When Ta2NbIr3Al3 (Amm2) is calculated with DFT-LDA, the near-Fermi-level density of states (DOS, window half-width ≈ 0.2 eV) is 0.421 states/eV per atom.
When VMnSe5 (P21/m) is calculated with r2SCAN+rVV10, the net spin moment is 0.57 μ_B/atom.
When ordered Cd0.5Zn0.5S0.5Se0.5 (P63mc) (+1% (10-10) biaxial strain) is calculated with DFT (PBEsol), the volume is 23.7 Å^3/atom.
When B4N2PAs (Cm) is calculated with MS-B86bl (remark: doubtful), the electron effective mass m* is 0.42 m_e.
We ran DFT (PBEsol) on DyRu2BP (Cmcm) and found that its a is 3.816 Å, its lattice parameter b is 10.97 Å, its lattice constant c is 7.001 Å, its D_calc is 9.214 g/cm³, its nearest-neighbor distance averaged over all atoms is 2.165 Å and its min. Ru–1NN distance is 1.921 Å.
When Sc2HfN3 (P-3m1) is calculated with LAK (remark: doubtful: it includes the strain energy of another functional's geometry), the heat of formation is -2.07 eV/atom.
We ran r2SCAN meta-GGA on NiPbCl6 (R-3) and found that its second-order elastic constant C13 is 22.21 GPa, its second-order elastic constant C33 is 53.44 GPa, its second-order elastic constant C44 is 17.40 GPa, its Poisson's ratio (Voigt–Reuss–Hill average) is 0.317, its polycrystalline P-wave velocity is 3.293 km/s and its isotropic aggregate VS is 1.704 km/s.
We ran SevenNet-l3i5 (machine-learned potential) on FeInF6 (R-3m) (remark: not the ground state; without LO-TO splitting) and found that its highest optical phonon frequency at Γ is 587 cm-1.
We ran HSE06 hybrid DFT on CaInAlSe4 (I-4) and found that its a is 6.637 Å, its lattice constant c is 9.497 Å, its D_calc is 3.952 g/cm³, its nearest-neighbor distance averaged over all atoms is 2.489 Å, its min. In–1NN distance is 2.587 Å and its longest In bond length in the first coordination shell is 2.587 Å.
We ran DFT (PBEsol) on magnesium acetylide (P42/mnm) and found that its hole effective mass mh* harmonically averaged over directions is 1.416 m_e.
We ran N12-SX on C8H6N2O2Se4 (P-1) (+1.6% (100) biaxial strain) and found that its calculated band-gap energy is 1.33 eV.
When In3Al2N2As3 (R3m) is calculated with MACE-MPA-0 (machine-learned potential), the frequency of the lowest Γ-point optical mode (negative values denote imaginary frequencies) is 33.92 cm-1.
When TiPt7 (Fm-3m) is calculated with EAM (force field), the polycrystalline P-wave velocity is 4.114 km/s, the isotropic aggregate VS is 1.693 km/s and the elastic-constant Debye temperature TD is 230.1 K.
When La3Ni2O6 (I4/mmm) is calculated with MACE-MPA-0 (machine-learned potential), the volume is 14.6 Å^3/atom. Experimentally, it has a volume of 13.83 Å³/atom (298 K, diffraction).
We ran r2SCAN meta-GGA on In2GaPBi2 (I-4m2) (on the lattice of In2GaPSb2) and found that its Hill-averaged shear modulus GH is 23.86 GPa, its Young's modulus (Voigt–Reuss–Hill average) is 63.24 GPa, its second-order elastic constant C11 is 97.15 GPa, its second-order elastic constant C12 is 33.88 GPa, its second-order elastic constant C13 is 49.51 GPa and its second-order elastic constant C33 is 81.85 GPa.
When ordered NbAl0.5Ga0.5 (P2/c) is calculated with DFT-LDA (remark: doubtful: it includes the strain energy of another functional's geometry), the heat of formation is -0.28 eV/atom.
We ran MACE-MPA-0 (machine-learned potential) on Y3Pd2Sn7 (R-3m) (remark: without LO-TO splitting) and found that its highest optical phonon frequency at Γ is 196 cm-1.
We ran DFT (PBEsol) on LuTaN2O (P4mm) (at 10 GPa) and found that its hole effective mass mh* harmonically averaged over directions is 0.404 m_e, its Hill-averaged shear modulus GH is 51.46 GPa, its Young's modulus (Voigt–Reuss–Hill average) is 141.7 GPa, its second-order elastic constant C11 is 325.8 GPa and its second-order elastic constant C12 is 145.4 GPa.
We ran DFT-LDA on ordered In0.625Ga0.375As0.625Sb0.375 (R3m) (remark: doubtful: it includes the strain energy of another functional's geometry) and found that its heat of formation is -0.14 eV/atom.
We ran optB88-vdW on B4P3Bi (I-42m) and found that its calculated band-gap energy is 0.60 eV.
When Co2Rh4Ni5 (P-1) is calculated with DFT (PBEsol), the net spin moment is 0.69 μ_B/atom.
We ran rev-vdW-DF2 on SiH3Cl (Cmc21) (remark: doubtful) and found that its hole effective mass mh* harmonically averaged over directions is 1.802 m_e.
We ran DFT (PBEsol) on Cs2InBr5 (P4/mmm) (remark: without LO-TO splitting) and found that its highest optical phonon frequency at Γ is 193 cm-1.
We ran DFT-LDA on CrTi2Te4 (C2/m) (spins up-up-down) and found that its largest local spin magnetic moment μ_spin is 2.579 Bohr magnetons and its total energy with respect to the solution started from parallel spins is 30.33 meV per Cr atom.